## GeBiSbSe4 [I-4m2]
PET-OMat-S (machine-learned potential) results
remark: without LO-TO splitting
maximum zone-center phonon frequency (no LO-TO splitting): 131 cm⁻¹

## SrGaSnH [P3m1]
DFT-r2SCAN results
remark: without LO-TO splitting
maximum zone-center phonon frequency (no LO-TO splitting): 1246 cm⁻¹

## hexagonal lutetium(III) oxide
DFT-PBE results
remark: without LO-TO splitting
maximum zone-center phonon frequency (no LO-TO splitting): 522 cm⁻¹
lab value: Lu2O3 (Ia-3): highest zone-centre phonon 612 cm⁻¹ (Raman)

## WSeTe, sheet
DFT-PBE results
remark: without LO-TO splitting
maximum zone-center phonon frequency (no LO-TO splitting): 273 cm⁻¹

## Ga₂InP₃ [I4̄m2, no. 119], -1.2% strain applied along the [100] axis
DFT-r2SCAN results
remark: without LO-TO splitting
maximum zone-center phonon frequency (no LO-TO splitting): 368 cm⁻¹

## ordered GaP₀.₅As₀.₅ [R3m, no. 160], using the In₂PAs cell parameters
SevenNet-l3i5 (machine-learned potential) results
remark: without LO-TO splitting
maximum zone-center phonon frequency (no LO-TO splitting): 249 cm⁻¹

## CoCuAl2 [R3m]
EAM (force field) results
remark: doubtful: it relaxed to a cell whose proportions differ from the given one's by over 8%; without LO-TO splitting
maximum zone-center phonon frequency (no LO-TO splitting): 306 cm⁻¹

## NbTaCN [P3m1, no. 156], -3.6% equibiaxial strain in (101̄0)
DFT-PBEsol results
remark: without LO-TO splitting
maximum zone-center phonon frequency (no LO-TO splitting): 700 cm⁻¹

## B₃NP₂ [P3m1, no. 156]
PET-OMAD-S (machine-learned potential) results
remark: without LO-TO splitting
maximum zone-center phonon frequency (no LO-TO splitting): 978 cm⁻¹

## Al₂In₄NSb₅ [P3m1, no. 156]
MACE-MPA-0 (machine-learned potential) results
remark: without LO-TO splitting
maximum zone-center phonon frequency (no LO-TO splitting): 672 cm⁻¹

## CaCsI₂Br [Pmmm, no. 47], +2% equibiaxial strain in (001)
DFT-PBEsol results
remark: without LO-TO splitting
maximum zone-center phonon frequency (no LO-TO splitting): 194 cm⁻¹

## Ga₂Sc₂YN₅ [R3m, no. 160]
PET-OMat-S (machine-learned potential) results
remark: without LO-TO splitting
maximum zone-center phonon frequency (no LO-TO splitting): 655 cm⁻¹